Task: estimate the PET-OMat-S (machine-learned potential) result for orthorhombic Hf3O4Si (space group Imm2, #44) (remark: without LO-TO splitting).
Answer: highest zone-center phonon frequency 464 cm⁻¹

Task: estimate the r2SCAN result for cubic ordered Zn0.25Hg0.75Te (space group P-43m, #215) (remark: doubtful).
Answer: volume 33.7 Å³ per atom

Task: estimate the AM05 result for half-Heusler MnNiSb (remark: without LO-TO splitting).
Answer: highest zone-center phonon frequency 243 cm⁻¹

Q: What does PBEsol give for chalcopyrite As2CdGe (remark: without LO-TO splitting)?
A: The highest zone-center phonon frequency is 258 cm⁻¹.
Experimentally, it has a highest zone-centre phonon of 273.7 cm⁻¹ (room-temperature micro-Raman).

Task: estimate the PBEsol result for rock-salt PbTe (space group Fm-3m, #225) (under biaxial strain of +1% in the (001) plane, other dimensions fixed).
Answer: lowest optical phonon at the zone centre (negative if imaginary) 30.44 cm⁻¹

Q: What does PET-OMat-S (machine-learned potential) give for monoclinic ordered Hf0.5Zr0.5SnO4 (space group Pm, #6)?
A: The volume is 19.1 Å³ per atom.

Q: What does PBE give for orthorhombic CoNi3Si8 (space group Cmmm, #65)?
A: The formation energy is -0.40 eV per atom.

Task: estimate the PBEsol result for cubic CuPtTi (space group F-43m, #216).
Answer: lowest optical phonon at the zone centre (negative if imaginary) 130.8 cm⁻¹

Task: estimate the r2SCAN+SOC result for a free-standing 2D crystal of C2CuN2Se2 (at the lattice parameters of CuC2N2S2).
Answer: work function 5.26 eV

Task: estimate the SevenNet-l3i5 (machine-learned potential) result for rhombohedral AlLa2O6Y (space group R-3, #148).
Answer: formation energy -3.32 eV per atom

Task: estimate the r2SCAN result for orthorhombic AgCoRuTa (space group Pmmm, #47).
Answer: net magnetic moment 0.23 μB per atom

Q: What does GFN1-xTB (tight binding) give for monoclinic CoNi2PtSi4 (space group Pm, #6) (uniaxially strained by -1.6% along [010]) (remark: doubtful: it relaxed to a cell whose proportions differ from the given one's by over 8%)?
A: The volume is 13.9 Å³ per atom.

Q: What does PBEsol give for monoclinic C3Nb4Ta2 (space group Cm, #8)?
A: The volume is 13.7 Å³ per atom.

Task: estimate the WC result for Lu2In3Zn3 (space group Pmm2).
Answer: volume 19.9 Å³ per atom

Q: What does PBEsol give for hcp Sc (space group P63/mmc, #194) (remark: without LO-TO splitting)?
A: The highest zone-center phonon frequency is 235 cm⁻¹.
Experimentally, Sc (P63/mmc) has a highest zone-centre phonon of 230.5 cm⁻¹ (inelastic neutron scattering).

Task: estimate the MEAM (force field) result for orthorhombic Co2FeMnNi4 (space group Pmm2, #25) (uniaxially strained by -1% along [100]).
Answer: energy relative to the unstrained cell 0.491 meV/atom and uniaxial stress, positive in tension -1.389 GPa